| compound | symmetry | system | functional | remark | result | observed |
|---|---|---|---|---|---|---|
| monoclinic ordered ZnSe0.5S0.25Te0.25 | Pm, #6 | biaxially strained by +1.5% in the (010) plane | Stillinger-Weber (force field) | - | atomic volume 24.0 Å^3/atom | - |
| PtPdS4 | - | sheet | PBE0@PBE | - | conduction band minimum below the vacuum level 4.70 eV | - |
| rock-salt hafnium carbide | - | - | optB86b-vdW | - | atomic volume 12.4 Å^3/atom | - |
| Ni3Co3Sn2 | Pmm2 | - | r²SCAN | - | net magnetization 0.61 μ_B/atom | - |
| trigonal HfVS4 | P-3m1, #164 | - | PBE | - | net magnetization 0.17 μ_B/atom | - |
| germanium carbide | - | isolated sheet, uniaxial strain of +1.6% parallel to the shortest primitive vector, no Poisson relaxation | PBEsol | - | lowest optical phonon frequency at Γ (imaginary shown as negative) 288.8 1/cm | - |
| tetragonal CaLaAlO4 | I4mm, #107 | lattice parameters set to SrLaAlO4 values | PBEsol | without LO-TO splitting | ω_max(Γ) 665 1/cm | - |
| orthorhombic K2SbNbO6 | Pmm2, #25 | - | r²SCAN | - | ρ 5.103 g cm⁻³; ⟨dNN⟩ 2.124 angstrom; unit-cell edge length a 3.979 angstrom; b 7.933 angstrom; cell parameter along the c axis 4.008 angstrom; Sb-site bond length averaged over the 6 nearest neighbours 1.991 angstrom | - |
| rhombohedral GeBi2Te4 | R-3m, #166 | biaxially strained by -3% in the (0001) plane | rVV10 | without LO-TO splitting | ω_max(Γ) 149 1/cm | unstrained GeBi2Te4 (R-3m): highest zone-centre phonon 159.8 cm⁻¹ (single crystal, 4 K, Raman scattering) |
| rhombohedral ordered CdS0.5Te0.5 | R3m, #160 | - | Stillinger-Weber (force field) | - | elastic tensor component C44 25.60 GPa; Poisson's ratio νH in the Hill approximation 0.272; isotropic aggregate VP 3.906 km s⁻¹; isotropic aggregate VS 2.186 km s⁻¹; Debye temperature from elastic constants 235.4 K | - |
| rhombohedral AsPSeTe2 | R3m, #160 | - | LDA | - | ΔHf 0.00 eV per atom | - |
| monoclinic magnesium metavanadate | C2/m, #12 | under uniaxial strain of +0.8% in the [100] direction | PBEsol | - | unit-cell edge length a 9.957 angstrom; b 3.460 angstrom; cell parameter along the c axis 6.991 angstrom; ρ 3.092 g cm⁻³; ⟨dNN⟩ 1.736 angstrom; shortest Mg–X distance (X in the first shell) 2.027 angstrom | MgV2O6 (C2/m): a = 9.279, b = 3.502, c = 6.731 Å (powder, X-ray diffraction, on the paper's own axes) |
| Rb5CuSe3 | P-62m | +1% biaxial strain in the (11-20) plane | HSE06 | - | calculated Eg (direct) 1.354 eV | - |
| orthorhombic Zn3Te2S | Cmc21, #36 | - | PBEsol | - | ΔHf -0.51 eV per atom | - |
| cubic cesium hafnium iodide | Fm-3m, #225 | biaxially strained by +1% in the (110) plane | PBE | - | calculated band gap 2.23 eV | - |
| WSSe | - | isolated sheet, under an in-plane biaxial strain of +1.5% | GFN1-xTB (tight binding) | - | lowest optical phonon frequency at Γ (imaginary shown as negative) 209.2 1/cm | - |
| trigonal MnNiSe2 | P-3m1, #164 | lattice parameters set to FeNiSe2 values | r²SCAN | doubtful | net magnetization 0.74 μ_B/atom | - |
| TlSe-type indium monotelluride | - | - | LAK | - | calculated Eg (direct) 0.716 eV | band gap 0.22 eV (polycrystal, optical absorption) |
| rhombohedral PbSnSeTe | R3m, #160 | biaxially strained by -3.6% in the (0001) plane | PBE | - | atomic volume 30.4 Å^3/atom | - |
| cubic LiLaSn2O6 | Fm-3m, #225 | - | MACE-MPA-0+D3(BJ) (machine-learned potential) | - | atomic volume 13.1 Å^3/atom | - |
| tetragonal ordered W0.75Mo0.25Se3 | P4, #75 | - | PBEsol | - | ρ 5.853 g cm⁻³; ⟨dNN⟩ 2.343 angstrom; unit-cell edge length a 6.163 angstrom; cell parameter along the c axis 11.92 angstrom; mean radius of the first coordination shell around the selenium site 2.406 angstrom | - |
| FePd | R-3m | - | PET-OMat-S (machine-learned potential) | - | Debye temperature from elastic constants 351.1 K | - |
| monoclinic PbGe2SiO8 | C2, #5 | under uniaxial strain of -0.5% in the [100] direction | PBE | - | unit-cell edge length a 7.050 angstrom; b 7.105 angstrom; cell parameter along the c axis 7.776 angstrom; ρ 4.336 g cm⁻³; ⟨dNN⟩ 1.751 angstrom; shortest Si–X distance (X in the first shell) 1.648 angstrom | - |
| orthorhombic Pb2BiNbO6 | Pmm2, #25 | - | PBE | doubtful: it includes the strain energy of another functional's geometry | ΔHf -1.59 eV per atom | - |
| AlB7N8 | Imm2 | - | PBE+D3(BJ) | - | calculated Eg (direct) 2.643 eV | - |
| tetragonal barium titanate | P4mm, #99 | biaxially strained by +1.5% in the (001) plane | HSE06 | - | calculated Eg (direct) 3.624 eV | unstrained BaTiO3 (P4mm): smallest direct gap 3.05 eV (298 K, optical absorption) |
| VSSe | - | isolated sheet | PET-OMat-S (machine-learned potential) | - | lowest optical phonon frequency at Γ (imaginary shown as negative) 154.8 1/cm | - |
| tetragonal TaMo2 | I4/mmm, #139 | - | PBE | - | electronic density of states near the Fermi level (within about 0.2 eV) 0.435 states/eV per atom; average Fermi velocity 7.656 10⁵ m/s | - |
| Na5LiS6 | Amm2 | +2.4% biaxial strain in the (010) plane | PBEsol | - | electron effective mass 0.36 mₑ | - |
| SnSi3 | P3m1 | - | LDA | - | atomic volume 22.6 Å^3/atom | - |
| tetragonal ordered W0.5Mo0.5O3 | P4mm, #99 | +2% biaxial (001) strain at constant perpendicular cell length | MACE-MPA-0 (machine-learned potential) | - | strain energy Es 15.85 meV atom⁻¹; mean in-plane stress σ∥ (positive = tensile) 8.436 GPa | - |
| tetragonal In2YAlN4 | I-42m, #121 | - | PET-MAD-S 1.6 (machine-learned potential) | without LO-TO splitting | ω_max(Γ) 653 1/cm | - |